- monoclinic Mg2Pd2Ga3 [C2/m]: r2SCAN meta-GGA average Bader volume of Mg 6.5 Å3, average Bader volume of Pd 25.0 Å3, average Bader volume of Ga 18.5 Å3
- NbCuGaAl [Pmmm]: r2SCAN meta-GGA stiffness coefficient c11 265 GPa, stiffness coefficient c12 104 GPa, stiffness coefficient c13 89.6 GPa, stiffness coefficient c22 261 GPa, stiffness coefficient c23 95.1 GPa, stiffness coefficient c33 257 GPa
- monoclinic C4H5ClN2O4 [P21/c]: r2SCAN+rVV10 mh* (10° from c*) 12 mₑ, hole effective mass along [010] 21 mₑ
- orthorhombic MoCoIr2 [Ama2], recoil-free γ-ray resonance absorption by iridium-193: r2SCAN meta-GGA ⟨δ⟩ relative to Ir metal 0.94 mm/s
- orthorhombic Ba5Pt2In [Immm]: r2SCAN meta-GGA reflectance dip wavelength 460 nm, dip reflectance 22 %
- orthorhombic CaEuRh2Sn4 [Amm2]: r2SCAN meta-GGA magnetic moment per atom 0.00 Bohr magnetons per atom
- Sc4Co [I41/amd]: r2SCAN meta-GGA d ln μ/d ln V of the magnetic moment μ 0.55, bulk modulus of elasticity 64.0 GPa
- tetragonal Mg30NiMnO32 [P4/mmm]: r2SCAN+U dNN(Mg–O) 2.05 angstrom, dNN(Ni–O) 2.07 angstrom, dNN(Mn–O) 2.15 angstrom
- YAgP2Se6 [P-31c]: r2SCAN+rVV10 Ag 4d orbital occupancy per atom 9.9, Ag 4d-band center vs. VBM (occupied states) -3.02 eV, Y 4d orbital occupancy per atom 1.8, P 3p orbital occupancy per atom 3.0, Se 4p orbital occupancy per atom 4.5, Se 4p-band center vs. VBM (occupied states) -2.52 eV
- tetragonal GdTc2P2 [I4/mmm]: r2SCAN meta-GGA Gd 5d orbital occupancy per atom 2.1, occupied Gd 5d band center relative to the Fermi level -2.93 eV, Gd 4f orbital occupancy per atom 7.1, occupied Gd 4f band center relative to the Fermi level -5.28 eV, Tc 4d orbital occupancy per atom 6.4, occupied Tc 4d band center relative to the Fermi level -2.54 eV
- BaMgAg2 [Pmmn]: r2SCAN meta-GGA stiffness coefficient c11 60.7 GPa, stiffness coefficient c12 25.8 GPa, stiffness coefficient c13 21.7 GPa, stiffness coefficient c22 47.9 GPa, stiffness coefficient c23 21.7 GPa, stiffness coefficient c33 46.7 GPa
- tetragonal CaZn2Si2 [P4/nmm]: r2SCAN meta-GGA unscreened Drude plasma energy 4.90 eV, lowest principal unscreened plasma frequency 1.87 eV, lowest plasmon energy 14.39 eV, opaque-surface solar absorptance α_sol 46 %, visible light transmittance of a 10 nm film 20 %, hyperbolic spectral bandwidth Δ(ħω) 0.38 eV
- MgAuP [P3m1]: r2SCAN meta-GGA CIELAB lightness 59, color coordinate a* 2, b* coordinate in CIELAB colour space -7, chroma in the CIE L*a*b* colour space 8
- rhombohedral Sr2EuTaO6 [R-3]: r2SCAN meta-GGA local magnetic moment on Eu 5.92 μ_B
- Sc6Zn2CO [Fm-3m]: r2SCAN meta-GGA (remark: metallic, and in good metals electrons carry most of the heat) Pugh's ductility index (B/G) 1.24, longitudinal wave speed cL 7.24 km/s, shear wave velocity 4.51 km/s, average elastic wave velocity vm 4.97 km/s, ΘD 573 K, minimal lattice thermal conductivity (k_min) 1.4 W m⁻¹ K⁻¹
- NdClF2 [Cmcm]: r2SCAN meta-GGA dNN(Nd–F) 2.39 angstrom, dNN(Nd–Cl) 2.87 angstrom
- hexagonal Lu [P63/mmc]: r2SCAN meta-GGA K0 48 GPa [experiment: bulk modulus 47.6 GPa (hcp)]
- triclinic CeS4Cl4 [P-1]: r2SCAN+rVV10 mean atomic volume 27.0 Å³/atom
- leningradite (PbCu3V2O8Cl2): r2SCAN shifted to the HSE06 gap real part of the refractive index for E ∥ a at 589 nm 2.21, refractive index for 589 nm light polarised parallel to the b-axis 2.25, RI at 589 nm (along c) 2.30 [experiment: refractive index 2.29 (leningradite, single crystal, at 589 nm, middle principal value), refractive index 2.35 (leningradite, single crystal, at 589 nm, greatest principal value)]
- trigonal TlPbVBr6 [P312]: r2SCAN+U+rVV10 me* 5.20 mₑ
- orthorhombic C3H8CoN2O6 [P212121]: r2SCAN+U+rVV10 mean atomic volume 9.9 Å³/atom [experiment: volume 10.05 Å³/atom (200 K, diffraction)]
- triclinic LiMnH4P4O14 [P-1]: r2SCAN+U+rVV10 highest spin moment in any atom-centred sphere 3.31 μ_B
- Ti4Zn5Ga2 [P2/m]: r2SCAN meta-GGA Js 0.069 T, spin polarization P at the Fermi energy -8 %
- orthorhombic VMo2Al [Ama2]: r2SCAN meta-GGA V 3d partial density of states at the Fermi level per eV per V atom 1.16, Mo 4d partial density of states at the Fermi level per eV per Mo atom 0.41, Al 3p partial density of states at the Fermi level per eV per Al atom 0.18